Calculated properties

Compound, Symmetry, System, Theory, Calculated E_gap [eV], measured
2H-MoSSe, P6_3mc, +2% biaxial (0001) strain at constant perpendicular cell length, LDA, 0.71, "MoSSe (P3m1): band gap = 1.96 eV (film, 1 layer, 13 K, scanning tunnelling spectroscopy)"
Ag2InGaTe4, I-4, -, PBE, 0.16, "AgGa0.5In0.5Te2 (alloy, I-42d): band gap = 1.12 eV (film, 295 K, optical absorption edge)"
Hf2ZrB6, R-3m, -, PBEsol, 0.00, -
antiperovskite Sr3NSb, -, P = 2 GPa, HSE06@PBE, 1.09, "Sr3NSb (Pm-3m) at ambient pressure: band gap = 1.15 eV (powder, diffuse reflectance)"
cubic boron phosphide, -, P = 20 GPa, GW (G₀W₀@PBE), 1.75, "BP (adamantine, F-43m) at ambient pressure: band gap = 2.0 eV (300 K)"
B1 lithium hydride, -, P = 5 GPa, PBE, 2.89, -
ordered Si0.5Ge0.5, Imm2, -, PBEsol, 0.00, "Si0.5Ge0.5 (alloy, amorphous): optical gap = 1.45 eV (film, hydrogenated a-Si,Ge:H, about 50 at.% Ge, glow discharge, Tauc plot)"
VWGe4, P4/mmm, -, PBE, 0.00, -
antifluorite lithium selenide, Fm-3m, +0.8% uniaxial strain parallel to [001], GW (G₀W₀@PBE), 4.38, -
MgZnO2, P3m1, -, GW (G₀W₀@PBE), 3.57, "MgZnO2 (alloy, P63mc): band gap = 4.5 eV (film)"
CaCd2P2, P-3m1, -, GW (G₀W₀@PBE), 1.47, "band gap = 1.58 eV (powder, photoluminescence)"
cubic BAs, F-43m, "+3% biaxial strain in the (001) plane, other dimensions held", HSE06, 1.51, "unstrained BAs (zincblende, F-43m): band gap = 1.82 eV"